We ran r2SCAN on TiIrNi$_{2}$Ge$_{2}$ in P4mm and found that its lowest optical-branch frequency at the BZ center (negative for an imaginary mode) is 62.26 cm⁻¹.
When MnCo$_{3}$ in R$\bar{3}$m is calculated with r2SCAN, the lattice constant a is 5.030 Å, the unit-cell parameter c is 19.16 Å, the calculated density is 8.251 g cm⁻³, the average nearest-neighbor distance is 2.515 Å and the shortest interatomic distance involving Co is 2.514 Å.
When Si$_{2}$Te in Cmcm is calculated with PET-OMAD-S (machine-learned potential) (remark: doubtful: it includes the strain energy of another functional's geometry), the formation energy per atom is 0.03 eV/atom.
When Co2NiAl in P4/mmm is calculated with r2SCAN, the electronic DOS in a window of about ±0.2 eV centered on the Fermi energy is 0.659 states/eV per atom, the mean Fermi velocity ⟨v$_{F}$⟩ is 2.543 10⁵ m/s, the near-E$_{F}$ spin polarization is -62.61 % and the largest local magnetic moment (spin contribution) is 1.683 Bohr magnetons.
When TaCoNiGa in F$\bar{4}$3m is calculated with HSE12s (remark: doubtful: a missing or small moment may come from starting with too little spin, or none), the V/N is 12.7 Å³/atom.
When Mn2Fe3Rh2Ni3 in P4/mmm is calculated with PBEsol, the calculated density is 9.601 g cm⁻³, the average nearest-neighbor distance is 2.488 Å, the lattice constant a is 2.544 Å, the unit-cell parameter c is 17.62 Å and the ⟨d$_{NN}$⟩ (Rh site, 12-fold coordination) is 2.564 Å.
We ran PBEsol on ordered PtGe$_{0.5}$Sn$_{0.5}$ in Pmmn and found that its electronic DOS in a window of about ±0.4 eV centered on the Fermi energy is 0.395 states/eV per atom.
When Ta$_{12}$RhAuSb$_{2}$ in Pmm2 (ε$_{biax}$ = +1.6% in the (001) plane, all other strains zero) is calculated with SevenNet-l3i5 (machine-learned potential), the energy difference ΔE with respect to the unstrained lattice is 12.42 meV/atom and the average in-plane normal stress (+ tensile, − compressive) is 6.601 GPa.
We ran HSE06 on Mn$_{2}$Fe$_{3}$Pt$_{2}$Ni in Pmm2 (3 GPa) (remark: not the ground state; doubtful: it relaxed to a cell whose proportions differ from the given one's by over 8%) and found that its calculated bandgap energy is 0.00 eV.
When W$_{16}$AgAu in C2/m is calculated with SOGGA (remark: doubtful: it includes the strain energy of another functional's geometry), the formation energy per atom is 0.26 eV/atom.
We ran AM05 on AgLiMnAsTe$_{4}$ in I$\bar{4}$ (remark: doubtful: it includes the strain energy of another functional's geometry) and found that its formation energy per atom is -0.11 eV/atom.
We ran HSE06 on MgPb3SnTe5 in R3m (R3m order with 29% unlike pairs) and found that its calculated bandgap energy is 0.91 eV.
When Na2LiTiCl6 in P-3m1 is calculated with r2SCAN, the calculated bandgap energy is 0.62 eV.
When Al$_{2}$B$_{3}$P$_{4}$As in R3m (ε$_{biax}$ = -1% in the (0001) plane) is calculated with PBEsol, the energy difference ΔE with respect to the unstrained lattice is 2.525 meV/atom and the average in-plane normal stress (+ tensile, − compressive) is -2.604 GPa.
We ran LDA on neon in Im$\bar{3}$m (ε$_{biax}$ = +3% in the (001) plane, all other strains zero) and found that its calculated bandgap energy is 11.86 eV. Experiment gives unstrained Ne (solid, Fm-3m) a band gap of 21.4 eV (single crystal).
We ran TASK on FeCoGa in P3m1 (constrained to the FeCoAl lattice) and found that its magnetization M is 1.21 μ_B/atom.
We ran LAK on ordered Hf$_{0.2}$Zr$_{0.8}$N in I4/mmm (remark: doubtful: it includes the strain energy of another functional's geometry) and found that its formation energy per atom is -1.82 eV/atom.
We ran PBEsol on L12 FePt$_{3}$ (remark: not the ground state) and found that its magnetization M is 1.08 μ_B/atom. Experiment gives Fe0.25Pt0.75 (alloy, Fm-3m) a saturation moment per atom of 0.94 μB (4.2 K, magnetization).
We ran LDA on CsHg$_{2}$GaTe$_{4}$ in I222 and found that its calculated smallest direct gap is 1.073 eV.
When Y$_{2}$Mn$_{2}$Ga$_{2}$B in C2/m (ε$_{biax}$ = -1% in the (100) plane) is calculated with SOGGA, the electronic DOS in a window of about ±0.2 eV centered on the Fermi energy is 0.612 states/eV per atom.
We ran rVV10 on In$_{2}$PdHg$_{2}$Cl$_{8}$ in C2/m and found that its bulk elastic modulus is 21 GPa.
When In3TiSn2O6 in C2/m (C2/m order with 56% unlike pairs) is calculated with HSE06, the electronic DOS in a window of about ±0.4 eV centered on the Fermi energy is 0.097 states/eV per atom.
When ordered ScSe$_{0.25}$S$_{0.75}$ in Cmmm is calculated with r2SCAN, the electronic DOS in a window of about ±0.2 eV centered on the Fermi energy is 0.481 states/eV per atom.
When Sc3Zn4Si4 in Immm is calculated with PBEsol, the V/N is 15.9 Å³/atom.